Calculated properties

Within HSE, SrTaNO2 (C2/m) is found to have a theoretical max. energy gap near EF of 2.249 eV and a theoretical gap between the highest occupied and lowest unoccupied levels of 2.249 eV. As measured, SrTaNO2 (perovskite, I4/mcm) has an optical gap of 2.1 eV (powder, 298 K, diffuse reflectance onset).
Within HSE06@PBE, α-NaFeO2-type NaInO₂ (R-3m) (under +2.4% of biaxial strain in the (0001) plane (on the ordered crystal's own axes)) is found to have a theoretical max. energy gap near EF of 3.079 eV and a theoretical gap between the highest occupied and lowest unoccupied levels of 3.079 eV. In experiments on NaInO2 (R-3m), the optical gap is 3.85 eV (from a Tauc plot, at an unstated temperature, by diffuse reflectance, on a powder).
Within PBE0@PBE, gamma-In₂Se₃ is found to have a theoretical max. energy gap near EF of 2.522 eV and a theoretical gap between the highest occupied and lowest unoccupied levels of 2.522 eV. Measurements on In2Se3 (P61) find a band gap of 1.81 eV (γ).
A neutral Si-on-Ge antisite (site 1 of 2) in Ge3Si7 (Imm2) (30-atom cell) was studied in GFN1-xTB (tight binding), where its theoretical max. energy gap near EF equals 0.372 eV and its theoretical gap between the highest occupied and lowest unoccupied levels equals 0.372 eV. When Si0.70Ge0.30 (alloy, amorphous) is measured, the optical gap is 1.5 eV (film, hydrogenated (a-Si1-xGex:H)).
Within HSE06@PBE, the neutral selenium self-interstitial in SnSiS₂Se₂ (Pm) (24-atom cell) is found to have a theoretical max. energy gap near EF of 0.895 eV and a theoretical gap between the highest occupied and lowest unoccupied levels of 0.895 eV.
Sn substituting for Y in AgAuY2O4 (P-6m2) (1 in 8) was studied in LDA, where its theoretical max. energy gap near EF equals 0.820 eV and its theoretical gap between the highest occupied and lowest unoccupied levels equals 0.000 eV.
Within GGA-PBEsol, Ge substituting for P (site 1 of 2) in Al2PAs (R3m) (1 in 8) (remark: doubtful: the moment doesn't fit the electron count, so bands are partly filled on this k-mesh) is found to have a theoretical max. energy gap near EF of 0.875 eV and a theoretical gap between the highest occupied and lowest unoccupied levels of 0.000 eV.
Within revTPSS, Hf₂GeSiO₈ (I-4) is found to have a theoretical max. energy gap near EF of 4.679 eV and a theoretical gap between the highest occupied and lowest unoccupied levels of 4.679 eV.